First-principles data

1. hexagonal diamond (C): SevenNet-0 (machine-learned potential) atomic volume 5.7 Å³ per atom [expt.: volume 5.56 Å³/atom (diffraction)]
2. Na2CuAs in #63, -2% uniaxial deformation along [001]: AM05 computed band-gap energy 0.63 eV